{"formula": "ordered Hg₀.₅Zn₀.₅S", "sg": "P3m1", "case": "-2% strain applied along the [112̄0] axis", "xc": "Stillinger-Weber (force field)", "V/N [Å3/atom]": 22.2}
{"formula": "ordered Cd₀.₄Zn₀.₆O", "sg": "Imm2", "xc": "GGA-PBEsol", "V/N [Å3/atom]": 13.4}
{"formula": "L10 AuCu", "xc": "GGA-PBEsol", "V/N [Å3/atom]": 14.2, "experimental value": "volume = 14.39 Å³/atom (diffraction)"}
{"formula": "ZnSnO3", "sg": "R32", "case": "at 5 GPa", "xc": "PBE+D3(BJ)", "V/N [Å3/atom]": 11.5}
{"formula": "SnSi7C8", "sg": "P3m1", "case": "-3% uniaxial strain along [0001]", "xc": "GGA-PBEsol", "V/N [Å3/atom]": 10.7}
{"formula": "AlB2-type VB2", "sg": "P6/mmm", "case": "at 16 GPa", "xc": "MS2", "V/N [Å3/atom]": 7.4, "experimental value": "VB2 (P6/mmm) at ambient pressure: volume = 7.82 Å³/atom (diffraction)"}
{"formula": "GdScO₃ (gadolinium scandate)", "sg": "P3m1", "xc": "GGA-PBEsol", "V/N [Å3/atom]": 12.4, "experimental value": "GdScO3 (Pnma): volume = 12.47 Å³/atom (diffraction)"}
{"formula": "NbWO₄", "sg": "Cmmm", "xc": "GGA-PBE", "V/N [Å3/atom]": 11.6}
{"formula": "diamond cubic Si", "sg": "Fd-3m", "xc": "MACE-MPA-0 (machine-learned potential)", "V/N [Å3/atom]": 20.4, "experimental value": "volume = 20.02 Å³/atom (298 K, diffraction)"}
{"formula": "ordered Cd₀.₅Hg₀.₅Se₀.₂₅Te₀.₇₅", "sg": "Pm", "xc": "LDA", "V/N [Å3/atom]": 32.2}
{"formula": "PbZrO₃ (lead zirconate)", "sg": "Amm2", "case": "under biaxial strain of +2% in the (001) plane", "xc": "GGA-PBE", "V/N [Å3/atom]": 15.3, "experimental value": "unstrained PbZrO3 (Amm2): volume = 14.36 Å³/atom (diffraction)"}
{"formula": "Sc4InN5", "sg": "R-3m", "case": "-3% biaxial strain in the (0001) plane", "xc": "PET-MAD-S 1.6 (machine-learned potential)", "V/N [Å3/atom]": 11.0}
{"formula": "FeCo₂Pt", "sg": "Pmm2", "case": "+1.6% strain applied along the [010] axis", "xc": "PET-OMat-S (machine-learned potential)", "V/N [Å3/atom]": 12.5}
{"formula": "SnSi7", "sg": "Pmm2", "xc": "GGA-PBEsol", "V/N [Å3/atom]": 21.6}
{"formula": "NaLaTi₂O₆ (sodium lanthanum titanate)", "sg": "Amm2", "case": "under biaxial strain of -2.4% in the (010) plane", "xc": "GGA-PBEsol", "V/N [Å3/atom]": 11.2}
{"formula": "KCoF₃ (potassium cobalt fluoride)", "sg": "P4/mmm", "case": "1.5 GPa", "xc": "r²SCAN", "V/N [Å3/atom]": 12.9, "experimental value": "KCoF3 (Pm-3m) at ambient pressure: volume = 13.49 Å³/atom (diffraction)"}